TiNi15Al4 [P4/mmm], +1.5% biaxial strain in the (110) plane by PBEsol => computed band gap 0.00 eV
Pb2GeSiO8 [P3] by LDA => computed band gap 1.27 eV
In2PBr, sheet by PBE+D3(BJ) (remark: doubtful: the k-points may have missed a band edge, or a crossing of bands) => computed band gap 0.28 eV
ordered Ge0.25Si0.75 [Cm], -1% uniaxial strain along [001] by PBE0 => computed band gap 1.59 eV
ordered Ga0.75Al0.25As [Pm], +1% biaxial strain in the (001) plane by HSE06@PBE => computed band gap 1.35 eV; vs observed: Ga0.75Al0.25As (alloy, F-43m): band gap = 1.81 eV (film, 300 K, direct, reflectivity)
TiWCo2 [P4/mmm] by revPBE => computed band gap 0.00 eV
GaBNAs [P-6m2], on the lattice of GaBNP by r²SCAN+D3(BJ) => computed band gap 0.24 eV
Ga5AlN5P [Cm], +1% uniaxial strain along [010] by PBEsol => computed band gap 0.00 eV
TiO2-II [Pbcn] by LDA => computed band gap 2.63 eV; vs observed: TiO2 (Pbcn): band gap = 3.18 eV (powder, nanostructure, valence-loss EELS and UV-VIS diffuse reflectance)
potassium iodide [P63/mmc], at 3 GPa by WC => computed band gap 4.00 eV; vs observed: KI (rocksalt, Fm-3m) at ambient pressure: band gap = 6.2 eV
ordered Hf0.25Ti0.75 [Imm2], +2.4% uniaxial strain along [100], other dimensions held by r²SCAN => computed band gap 0.00 eV
Sr2GaNbO6 [P4/mmm], +3.6% shear strain between [100] and [001] by HSE06@PBE => computed band gap 2.84 eV; vs observed: unstrained Sr2GaNbO6 (I4/m): band gap = 3.8 eV (powder, diffuse reflectance)
pyrite-type magnesium peroxide, +0.5% biaxial strain in the (110) plane by HSE06@PBE => computed band gap 6.55 eV; vs observed: MgO2 (Pa-3): optical gap = 4.41 eV (nanostructure, UV-Vis absorption)
Zr3GeO8 [I-42m], +2% uniaxial strain along [110], other dimensions held by PBE => computed band gap 3.90 eV
ordered AlAs0.5Sb0.5 [R3m], +2% biaxial strain in the (11-20) plane, other dimensions held by HSE06@PBE => computed band gap 0.71 eV
Mo3ReS8 [Pm] by rSCAN => computed band gap 0.00 eV